Simulation summary

According to DFT (PBE), a two-dimensional crystal of aluminum triiodide (strained +1% along both in-plane axes) has an ionization potential of 6.29 eV.
At the DFT (PBEsol) level, Sn2GePb (Pmm2) shows a volume of 33.2 Å³ per atom.
According to DFT (PBEsol), AgGaNi$_8$Zr$_2$ (#160) (remark: doubtful: it includes the strain energy of another functional's geometry) has a formation energy of -0.40 eV per atom.
At the MACE-MPA-0 (machine-learned potential) level, Ac2ZnSn (Fm-3m) (+1% biaxial strain in the (001) plane, other dimensions held) shows an energy relative to the unstrained cell of 1.508 meV/atom and a mean in-plane stress, positive in tension of 0.714 GPa.
At the PET-MAD-S 1.6 (machine-learned potential) level, B3 aluminium antimonide (uniaxial strain ε = -0.8% along [110]) shows a lowest optical phonon at the zone centre (negative if imaginary) of 305.6 cm⁻¹.
At the DFT (PBE) level, LaSbTe (#129) shows a volume of 31.4 Å³ per atom.
At the SCAN level, FeMnO$_6$Sb$_2$ (#146) (remark: not the ground state) shows a net magnetic moment of 0.79 μB per atom.
At the HSE06 hybrid DFT level, GeSi$_2$Sn (#156) (+3% isotropic strain within the (0001) plane) shows a theoretical band gap of 0.00 eV.
According to DFT (PBEsol), B3 zinc(II) oxide (+3% isotropic strain within the (111) plane) (remark: without LO-TO splitting) has a highest zone-center phonon frequency of 363 cm⁻¹. In experiments on unstrained ZnO (P63mc), the highest zone-centre phonon is 551.7 cm⁻¹ (single crystal, 10 K, inelastic neutron scattering).
According to DFT (PBEsol), Pt3CaBaO8 (#160) has a hole mass (harmonic mean over directions) of 2.569 m_e.
According to DFT (PBE), Mn2Ta2O7 (Fd-3m) (+1.6% biaxial strain in the (001) plane) (remark: not the ground state) has a volume of 12.8 Å³ per atom.
At the DFT (PBE) level, CuRb$_5$Se$_3$ (#189) ((11$\bar{2}$0) plane strained biaxially by +3%, remaining dimensions unchanged) shows a mean distance to the nearest neighbour of 3.030 Å, a shortest distance from Rb to its first shell of neighbours of 3.412 Å and a longest distance from Rb to its first shell of neighbours of 3.611 Å.
At the rVV10 level, niobium disulphide (#166) shows a density of states within about 0.2 eV of the Fermi level of 0.568 states/eV per atom and a mean Fermi velocity of 4.555 10⁵ m/s.
At the MACE-MPA-0 (machine-learned potential) level, CdPbSSe (#160) (uniaxial strain ε = -2% along [0001]) shows an energy relative to the unstrained cell of 1.614 meV/atom and a uniaxial stress, positive in tension of -1.015 GPa.
At the DFT (PBEsol) level, TaP (P-6m2) shows a density of states within about 0.2 eV of the Fermi level of 0.147 states/eV per atom.
According to DFT (PBEsol), lutetium orthoniobate (#115) (5 GPa) has a lattice constant a of 3.503 Å, a density of 8.683 g/cm³, a mean distance to the nearest neighbour of 2.055 Å, a shortest distance from Nb to its first shell of neighbours of 2.000 Å, a longest distance from Nb to its first shell of neighbours of 2.000 Å and a change in volume of -2.477 %.